DFT results

Crystal & Symmetry & System & Method & Remark & Result & measured \\
\hline
Ni$_2$FeC & No. 9 & - & GGA-PBE & - & net spin moment 0.59 Bohr magnetons per atom & - \\
delafossite CuYO$_2$ & No. 166 & Pb$_{\mathrm{Cu}}$ center, 1 in 7 & GGA-PBEsol & - & length of lattice vector a 3.481 Å; c-axis length 17.42 Å; average nearest-neighbor distance at the 2-coordinate dopant site 2.338 Å; ΔV$_{atom}$/V$_{atom}$ 1.280 % & - \\
SnZrSi$_2$O$_8$ & No. 71 & - & GGA-PBE & - & mean atomic volume 10.4 A^3/atom & - \\
Bi$_3$Se$_4$ & No. 166 & sheet, 1 layer & r2SCAN+D4 & - & work function Φ 4.56 eV & - \\
hcp rhenium & No. 194 & neutral Re$_{\mathrm{i}}$ center, 36-atom cell, from the pure elements & CHGNet 0.3.0 (machine-learned potential) & doubtful: the cell's symmetry or starting geometry may have kept it from a lower structure & formation energy E$_f$ 5.41 eV & - \\
Al$_2$GaInO$_6$ & No. 146 & Sc$_{\mathrm{Ga}}$ center, 1 in 4 & GGA-PBE & - & ΔE$_{sub}$ -4.00 eV & - \\
CoFe$_7$ & No. 229 & - & GGA-PBE & - & mean atomic volume 11.5 A^3/atom & - \\
Ge$_2$SiN$_4$ & No. 9 & neutral V$_{\mathrm{Si}}$ center, 28-atom cell & r²SCAN & - & average outward movement of the atoms coordinating the defect site 0.147 Å; largest displacement of a host atom 0.230 Å & - \\
Pt2Mo-type VNi2 & Immm & - & GGA-PBEsol & - & length of lattice vector a 2.497 Å; cell parameter along the b axis 3.518 Å; c-axis length 7.505 Å; ρ$_{calc}$ 8.478 g/cm³; average nearest-neighbor distance ⟨d$_{NN}$⟩ 2.487 Å; min. internuclear distance 2.484 Å & a = 2.559, b = 3.549, c = 7.641 Å (diffraction, on the paper's own axes) \\
rhombohedral ordered InGa0.5Al0.5S3 & R3, No. 146 & - & DFT-LDA & doubtful: it includes the strain energy of another functional's geometry & enthalpy of mixing ΔH$_{mix}$ from the R3 end members Ga$_3$AlS$_6$ and In$_3$AlS$_6$ 12.54 meV per atom & - \\
tantalum(V) oxide(010) surface & No. 65 & 6.6 Å film & GGA-PBE & - & VBM depth below vacuum 5.61 eV & - \\
Cd$_3$Nb$_2$P$_4$ & No. 215 & - & GGA-PBEsol & - & E$_f$ -0.03 eV atom⁻¹ & - \\
VRbF$_3$ & No. 221 & - & GGA-PBE & - & maximum spin magnetic moment on a single atom 3.012 μ_B & - \\
NiRuGe$_2$ & No. 31 & - & GGA-PBEsol & without LO-TO splitting & maximum zone-center phonon frequency (no LO-TO splitting) 313 cm-1 & - \\
GaIn$_4$Sb$_5$(100) surface & No. 44 & 6.8 Å film & r²SCAN & - & electron affinity χ 4.46 eV & - \\
MoWGe$_2$Si$_2$(110) surface & No. 99 & 4.6 Å film & PET-OMAD-S (machine-learned potential) & - & surface energy per unit area 1.91 J/m2 & - \\
SnCu$_2$Ag(010) surface & No. 11 & 8.7 Å film & DFT-LDA & - & average nearest-neighbor distance ⟨d$_{NN}$⟩ 2.584 Å; slab thickness between the outermost nuclei 6.853 Å; min. internuclear distance 2.503 Å & - \\
SnGe5Si2 & P3m1 & neutral Ge vacancy (site 4 of 5), 32-atom cell & GGA-PBE & - & average outward movement of the atoms coordinating the defect site -0.296 Å; largest displacement of a host atom 0.357 Å & - \\
tungsten telluride & - & neutral V$_{\mathrm{W}}$ center in a sheet, 36-atom cell & r²SCAN & - & maximum spin magnetic moment on a single atom 0.104 μ_B & - \\
Ni$_2$Fe$_5$(100) surface & No. 12 & 4.1 Å film & EAM (force field) & - & surface energy per unit area 1.72 J/m2 & - \\
6H-zinc(II) sulfide(10-10) surface & No. 186 & 7.5 Å film & DFT-LDA & - & VBM depth below vacuum 5.25 eV & ZnS (phase not stated): ionisation energy 7.5 eV (photothreshold) \\
NbWSe4 & C2/m & sheet, 1 layer & DFT-LDA & - & density of states within about 0.2 eV of the Fermi energy 0.532 states/eV per atom & - \\
delta′-dititanium nitride(110) surface & No. 141 & 4.4 Å film & GGA-PBEsol & - & work function Φ 3.32 eV & - \\
Ge$_2$NBr & - & sheet & GGA-PBE & - & average nearest-neighbor distance ⟨d$_{NN}$⟩ 2.183 Å; thickness t measured between outermost atomic centres 7.990 Å; length of lattice vector a 3.477 Å; cell parameter along the b axis 4.262 Å; mean Ge NN distance 2.024 Å & - \\